WMoRuPt (Pmmm) by SevenNet-0 (machine-learned potential) → V/N 15 Å3/atom
ZnPS3 (P-1) by rVV10 → V/N 22 Å3/atom
Hg4S3Te (Pmn2_1, #31) by DFT (PBEsol) → V/N 28 Å3/atom
TiPt (P4/mmm) by PET-MAD-S 1.6 (machine-learned potential) → V/N 15 Å3/atom [measured: TiPt (Pm-3m): volume 16.26 Å³/atom (diffraction)]
Ti2MoIr3Si3 (Amm2, #38) by DFT (PBEsol) → V/N 14 Å3/atom
CoNi4Ag3 (Cmmm) by DFT-LDA → V/N 12 Å3/atom
Cs2ScAgF6 (Fm-3m) by DFT (r2SCAN) → V/N 18 Å3/atom
Sc2SnO2 (I4/mmm, #139) by DFT (r2SCAN) → V/N 17 Å3/atom
CoGeTe (Pbca) by MACE-MPA-0 (machine-learned potential) → V/N 18 Å3/atom
BaMg2AsBi (Cm) by hybrid DFT (HSE06) → V/N 30 Å3/atom
Zr4Zn6Al3Sn3 (Fmmm, #69) by SevenNet-l3i5 (machine-learned potential) → V/N 18 Å3/atom
Li2SnI4 (C2/m, #12) by DFT (PBEsol) → V/N 33 Å3/atom
FeNi2 (Cmcm, #63) by DFT (r2SCAN) → V/N 11 Å3/atom
SrAl2Te4 (P4/nbm, #125) by DFT (r2SCAN) → V/N 34 Å3/atom
TaCo3 (I4/mmm, #139) by SevenNet-0 (machine-learned potential) → V/N 12 Å3/atom [measured: TaCo3 (Pm-3m): volume 12.36 Å³/atom (diffraction)]
BaCaPb4 (Pnma, #62) by r2SCAN+SOC → V/N 34 Å3/atom